Computed values

DD-r²SCANH run on zincblende cadmium sulfide, under uniaxial strain of +1.5% in the [111] direction, other dimensions fixed finished: calculated band gap = 2.37 eV; vs expt.: unstrained CdS (sphalerite, F-43m): band gap = 2.42 eV (298 K)
DD-RSH-CAM run on TiSn₂O₆ (P-31m) finished: calculated band gap = 5.18 eV
GGA-PBEsol run on GaAl₅P₃Sb₃ (Pmm2) (remark: doubtful: the gap is so narrow that the bands may be crossed or inverted) finished: calculated band gap = 0.05 eV
r²SCAN+SOC run on Pt₅Cu (P4/mmm), at the lattice parameters of Au₅Cu finished: calculated band gap = 0.00 eV
PBE0 run on sylvite (potassium chloride) finished: calculated band gap = 7.34 eV; vs expt.: band gap = 8.5 eV
r²SCAN+SOC run on BaSi₆N₈O (Imm2) finished: calculated band gap = 4.79 eV
DD-r²SCANH run on cadmium diarsenide (CdAs₂) (I4₁22), under uniaxial strain of -2.25% in the [110] direction finished: calculated band gap = 0.88 eV; vs expt.: unstrained CdAs2 (I4122): band gap = 1.0 eV (approximate value, crystalline)
LMBJ run on rhombohedral perovskite lanthanum gallate finished: calculated band gap = 4.51 eV; vs expt.: LaGaO3 (orthorhombic perovskite, Pnma): band gap = 4.4 eV
LDA run on Pb3HgTe4 (R3m) finished: calculated band gap = 0.67 eV
GGA-PBEsol run on B2 ruthenium aluminide (Pm-3m), strained +4.5% in shear between [001] and [110] finished: calculated band gap = 0.00 eV; vs expt.: unstrained RuAl (Pm-3m): band gap = 0 eV (metallic, no gap)
HSE06 run on K₂YTlI₆ (R3) finished: calculated band gap = 3.91 eV
HSE06 run on ScCu₄Cd (F-43m), ε_biax = +2.4% in the (110) plane finished: calculated band gap = 0.00 eV
HSE06 run on Ni2AgCuIn2 (P3m1) finished: calculated band gap = 0.00 eV
HSE06 run on MgCdAg2Sc2Te6 (P1) finished: calculated band gap = 2.12 eV
HSE06 run on TiVB₄ (Immm) finished: calculated band gap = 0.00 eV
HSE06 run on Ba3Ca3Bi2SbH3 (R32) finished: calculated band gap = 1.23 eV
HSE06 run on GaAl2As3 (I-4m2), +2% uniaxial strain along [001] finished: calculated band gap = 2.03 eV
HSE06 run on CsSiS₃ (P-1), under uniaxial strain of +0.75% in the [100] direction finished: calculated band gap = 3.33 eV
r²SCAN run on Ba₂La₂Ag₂SeS₅ (Cm) finished: calculated band gap = 1.59 eV
HSEsol+SOC run on BaIn₂Ga₂ (I4/mmm), external pressure of 4 GPa finished: calculated band gap = 0.00 eV
HSE12s run on Cu2NiSn (P4/mmm) finished: calculated band gap = 0.00 eV
evGW0@r²SCAN run on Cs₂H₂FBr₃ (Fmm2), at the lattice parameters of Cs₂H₂FCl₃ finished: calculated band gap = 7.01 eV
revTPSS run on ScInAl₂N₄ (R3m), ε_biax = +1% in the (0001) plane finished: calculated band gap = 1.59 eV
GGA-PBEsol run on MoIr (Amm2) finished: calculated band gap = 0.00 eV; vs expt.: MoIr (Pmma): band gap = 0 eV (a metal, no gap)
r²SCAN run on Tl2ZnF4 (I4/mmm), on the lattice of K2ZnF4 finished: calculated band gap = 3.81 eV
HSEsol+SOC run on Mg2AuRh (Fm-3m), on the lattice of Mg2AuAg finished: calculated band gap = 0.00 eV
HSE06 run on InGa4As4P (Imm2) finished: calculated band gap = 1.27 eV
PBEsol+DMFT run on Cs₂NaRhCl₆ (Fm-3m) finished: calculated band gap = 1.86 eV
M11 run on Zn₄S₂SeTe (P3m1) finished: calculated band gap = 5.99 eV
GGA-PBEsol run on ordered Cd₀.₄Zn₀.₆O (R3m) finished: calculated band gap = 0.00 eV; vs expt.: Cd0.4Zn0.6O (alloy, wurtzite, P63mc): optical gap = 2.95 eV (direct, electrodeposited polycrystalline film, optical transmission)
r²SCAN run on LaYV₂O₈ (I-4m2) finished: calculated band gap = 3.36 eV
HSE06 run on ordered WSi₀.₇₅Ge₁.₂₅ (Imm2), external pressure of 15 GPa finished: calculated band gap = 0.00 eV